Simulation summary

1. wurtzite InP: PBE electron effective mass 0.04 electron masses; vs experiment: InP (P63mc): electron mass = 0.078 m_e (nanostructure, along c, magneto-photoluminescence up to 29 T)
2. AlB2-type VB2 (P6/mmm, hexagonal), pressurized to 16 GPa: MS2 volume 7.4 Å³ per atom; vs experiment: VB2 (P6/mmm) at ambient pressure: volume = 7.93 Å³/atom (295 K, diffraction)
3. ordered Hf0.5Zr0.5O2 (Pc, monoclinic), +0.75% isotropic strain within the (100) plane: PBE longest distance from O to its first shell of neighbours 2.310 Å, strain normal to the (100) plane -0.548 %
4. A7 Sb, uniaxial strain ε = +2.4% along [0001]: PBE energy relative to the unstrained cell 1.145 meV/atom, uniaxial stress, positive in tension 0.604 GPa
5. TiNbO4 (Pca21, orthorhombic), -1.2% isotropic strain within the (100) plane: MACE-MPA-0 (machine-learned potential) volume 11.8 Å³ per atom
6. MoReS4 (P-6m2, hexagonal), pressurized to 3 GPa: LDA magnetic moment 0.00 μB per atom
7. wurtzite SiGe (P63mc), +3.6% biaxial strain in the (0001) plane, other dimensions held: MACE-MPA-0 (machine-learned potential) energy relative to the unstrained cell 30.30 meV/atom, mean in-plane stress, positive in tension 5.612 GPa
8. ZrSnO4 (P-3m1), +1.5% biaxial strain in the (0001) plane, other dimensions held: PET-OMat-S+D3(BJ) (machine-learned potential) energy relative to the unstrained cell 7.464 meV/atom, mean in-plane stress, positive in tension 5.615 GPa
9. MgCr4S6 (R-3, rhombohedral): PET-OMat-S (machine-learned potential) volume 16.7 Å³ per atom
10. Mg3Sb2P4 (P-43m, cubic), +2.4% isotropic strain within the (001) plane: PBEsol lowest optical phonon at the zone centre (negative if imaginary) 78.45 cm⁻¹
11. SnMoN2Br2 (P-6m2, hexagonal): PBE density 5.048 g/cm³, mean distance to the nearest neighbour 2.315 Å, lattice constant a 3.465 Å, lattice constant c 12.73 Å, mean distance from the Sn site to its 6 nearest neighbours 2.945 Å
12. rock-salt ZrC (Fm-3m, cubic), pressurized to 5 GPa: LDA (remark: without LO-TO splitting) highest zone-center phonon 466 cm⁻¹; vs experiment: ZrC (Fm-3m) at ambient pressure: zone-centre TO phonon = 13 THz (zone-centre optical mode, TO and LO not distinguished)